First-principles data

* NiCu4 in C2/m, #12, (001) in-plane biaxial strain of -1.5%: EAM (force field) energy relative to the unstrained cell 3.449 meV/atom, mean in-plane stress, positive in tension -3.263 GPa
* Sr2ZrSnO6 in Fm-3m, #225: PBEsol density 5.811 g/cm³, mean distance to the nearest neighbour 2.212 Å, lattice constant a 8.193 Å, mean distance from the Zr site to its 6 nearest neighbours 2.057 Å
* FeCoPdAu in Pmmm: SevenNet-l3i5 (machine-learned potential) volume 14.2 Å³/atom
* ordered Ba0.5Sr0.5HfS3 in P-6m2, #187: PBEsol (remark: doubtful: the gap is so narrow that the bands may be crossed or inverted) calculated smallest direct gap 0.015 eV
* LiTaO3 (lithium metatantalate) in P4/mbm, #127: HSE06@PBE calculated band gap 4.16 eV; vs expt.: LiTaO3 (near-stoichiometric ferroelectric LiTaO3, R3c): optical gap = 4.7 eV (UV-visible-NIR absorption)
* YSc2AlN4 in P1: PBEsol volume 11.5 Å³/atom
* ordered Sn0.5Ge1.5Pb in I-4m2, #119: MACE-MPA-0 (machine-learned potential) bulk modulus 34 GPa
* HfNF in F-43m, #216: r2SCAN+D3(BJ)-ATM (remark: doubtful: it includes the strain energy of another functional's geometry) energy of formation -2.64 eV/atom
* LiBeP in P4/nmm, on the lattice of LiBeAs: HSE06@PBE calculated smallest direct gap 2.241 eV
* beta-trisilicon tetranitride, (0001) in-plane biaxial strain of -2.4%: PBEsol calculated smallest direct gap 4.055 eV; vs expt.: unstrained Si3N4 (γ, spinel, Fd-3m): band gap = 5.05 eV
* AlBAsSb in Pmm2, #25: r²SCAN energy of formation 0.09 eV/atom
* cubic arsenious oxide: CHGNet 0.3.0+D3(BJ) (machine-learned potential) volume 15.7 Å³/atom; vs expt.: volume = 16.97 Å³/atom (295 K, diffraction)
* TaC (tantalum(IV) carbide) in Fm-3m, #225, fixed PaC cell: PBEsol density of states within about 0.2 eV of the Fermi level 0.506 states/eV per atom, mean Fermi velocity 6.753 10⁵ m/s
* NiAuAg6In4 in Cm: PBEsol density of states within about 0.4 eV of the Fermi level 0.350 states/eV per atom
* K2NiF4-type dicalcium germanate: PET-MAD-S 1.6 (machine-learned potential) volume 11.7 Å³/atom; vs expt.: Ca2GeO4 (Pnma): volume = 14.46 Å³/atom (295 K, diffraction)
* CdV2O6 (cadmium metavanadate) in C2/m, #12: PBE (remark: doubtful) hole mass (harmonic mean over directions) 3.863 m_e
* SnWO5 in I4mm, at 15 GPa: PBEsol change in volume -14.16 %
* ordered InAl0.5Ga0.5O3 in R3, #146, (0001) in-plane biaxial strain of +2.4%: PBE volume 11.6 Å³/atom
* ordered K1.5Na0.5CrO4 in P-3m1, #164, [0001] axis strained by +3%, remaining dimensions unchanged: r²SCAN energy relative to the unstrained cell 2.928 meV/atom, uniaxial stress, positive in tension 2.135 GPa
* TiSiO4 in P-421m: SevenNet-0 (machine-learned potential) volume 9.3 Å³/atom
* ordered Mg0.5Cd0.5Ga2O4 in F-43m, #216: GFN1-xTB (tight binding) shear modulus (Hill average) 31.04 GPa, Young's modulus (Hill average) 83.73 GPa, elastic constant C11 114.8 GPa, elastic constant C12 80.97 GPa, elastic constant C44 46.53 GPa, Poisson's ratio (Hill average) 0.349
* Rb3CsCl3I in Pm-3m, -1% uniaxial strain along [110]: PBE volume 43.5 Å³/atom
* CaTa2O6 (calcium metatantalate) in P42/mnm, #136, (100) in-plane biaxial strain of +0.8%: PBE volume 13.0 Å³/atom; vs expt.: unstrained CaTa2O6 (Pnma): volume = 12.41 Å³/atom (diffraction)
* β-cristobalite silicon(IV) oxide in I-42d, #122, (001) in-plane biaxial strain of -0.5%: PBE static permittivity 3.9; vs expt.: unstrained SiO2 (amorphous): static permittivity = 3.9 (298 K)
* Mg3SbH3 in Pm-3m, #221: WC calculated band gap 1.39 eV
* ordered Ge1.5Si1.5N4 in Cc, #9, (001) in-plane biaxial strain of +2%: PBEsol lattice constant a 8.173 Å, lattice constant b 14.15 Å, lattice constant c 5.710 Å, density 4.167 g/cm³, mean distance to the nearest neighbour 1.774 Å, shortest distance from N to its first shell of neighbours 1.738 Å
* CuAuO2 in R-3m, at 6 GPa: SevenNet-0 (machine-learned potential) volume 11.6 Å³/atom
* AuCdSn2 in P-6m2: SevenNet-l3i5 (machine-learned potential) elastic constant C44 8.40 GPa
* Ge2InSbTe5 in P3m1, #156, [1-100] axis strained by +1.6%, remaining dimensions unchanged: r2SCAN+rVV10 mean distance to the nearest neighbour 2.903 Å, shortest distance from In to its first shell of neighbours 2.897 Å, longest distance from In to its first shell of neighbours 3.158 Å
* PbAs2Se2Te2 in R-3m, #166: rVV10 lowest optical phonon at the zone centre (negative if imaginary) 33.37 cm⁻¹
* Al4As3Sb in Pmm2: PBEsol (remark: doubtful) static permittivity 12.3
* PbHfH6 in C2/m, #12: PBEsol density of states within about 0.2 eV of the Fermi level 0.096 states/eV per atom